First-principles data

HfBaN₂ (P4/nmm) by r2SCAN => a 4.133 Å, unit-cell parameter c 8.389 Å [observed: a = 4.128, c = 8.382 Å (powder, diffraction)]
RuV₃CN (C2) by r2SCAN => average volume per atom 10.7 Å^3/atom